{"compound": "monoclinic HfTiN2", "space_group": "C2/m, no. 12", "method": "DFT (PBEsol)", "density of states within about 0.4 eV of the Fermi energy [states/eV per atom]": 0.382}
{"compound": "tetragonal Al3PAs2", "space_group": "I-4m2, no. 119", "system": "(100)-oriented surface, 5.9 Å thick film", "method": "hybrid DFT (HSE06)", "electron affinity (EA) [eV]": 4.97}
{"compound": "hexagonal TaSiC2", "space_group": "P6_3mc, no. 186", "system": "(11-20)-oriented surface, 6.4 Å thick film", "method": "DFT (PBEsol)", "surface energy γ [J m⁻²]": 2.05}
{"compound": "LiAg", "system": "(110) slab, around 11 angstroms thick, outermost lithium swapped out for gadolinium", "method": "DFT (r2SCAN)", "remark": "doubtful", "density of states within about 0.2 eV of the Fermi energy [states/eV per atom]": 0.496, "spin polarization ratio near the Fermi energy [%]": 21.68}
{"compound": "tetragonal CoNiSi4", "space_group": "P4/mmm, no. 123", "method": "DFT (PBEsol)", "mean atomic volume [A^3/atom]": 12.6}
{"compound": "rhombohedral ScZnInO4", "space_group": "R3m, no. 160", "method": "MACE-MPA-0 (machine-learned potential)", "mean atomic volume [A^3/atom]": 13.1}
{"compound": "orthorhombic CoLiO4", "space_group": "Cmmm, no. 65", "method": "DFT (PBEsol)", "mean atomic volume [A^3/atom]": 9.3}
{"compound": "monoclinic Ti4MoN5", "space_group": "C2/m, no. 12", "system": "point defect Va(N)⁰ (next to 2 Mo and 4 Ti), 30-site supercell, all Δμ = 0 relative to the elemental phases", "method": "DFT (PBEsol)", "formation enthalpy [eV]": 1.87}
{"compound": "cubic CoCu3", "space_group": "Pm-3m, no. 221", "system": "(111)-oriented surface, 8.2 Å thick film", "method": "DFT (PBEsol)", "work function Φ [eV]": 4.99}
{"compound": "Ga2Al2P3As", "space_group": "Cm", "system": "(010) surface, 9.8 Å film", "method": "DFT-LDA", "remark": "doubtful: it includes the strain energy of another functional's geometry", "surface energy γ [J m⁻²]": 0.98}
{"compound": "monoclinic Mg4CdCuO6", "space_group": "P2/m, no. 10", "system": "point defect N(O) (site 1 of 4), 8.33% N doping", "method": "DFT-LDA", "remark": "doubtful", "total magnetic moment per cell [μB]": 3}
{"compound": "monoclinic InAl2N3", "space_group": "Cm, no. 8", "system": "point defect C(N) (site 2 of 6), 1-in-18 replacement", "method": "DFT (PBEsol)", "remark": "doubtful", "calculated E_gap (HOMO-LUMO) [eV]": 0.000}
{"compound": "2H-cadmium(II) iodide", "system": "isolated sheet, 1 layer thick", "method": "PBE+D3(BJ)", "calculated bandgap [eV]": 2.43, "measured": "CdI2 (P-3m1): band gap 3.48 eV (an indirect gap, at 77 K, by optical absorption, on a single crystal)"}
{"compound": "thortveitite-type indium disilicate", "method": "DFT (PBE)", "CBM effective mass [m0]": 0.36}
{"compound": "triclinic InGa2Al3P6", "space_group": "P1, no. 1", "method": "DFT (PBEsol)", "harmonic mean of the directional hole effective masses [m0]": 0.266}
{"compound": "hcp Co", "space_group": "P63/mmc", "system": "(0001) surface, 8.0 Å film", "method": "DFT (PBE)", "surface energy γ [J m⁻²]": 2.09, "measured": "Co (β (HCP), P63/mmc): mean surface energy 2.1 J/m²"}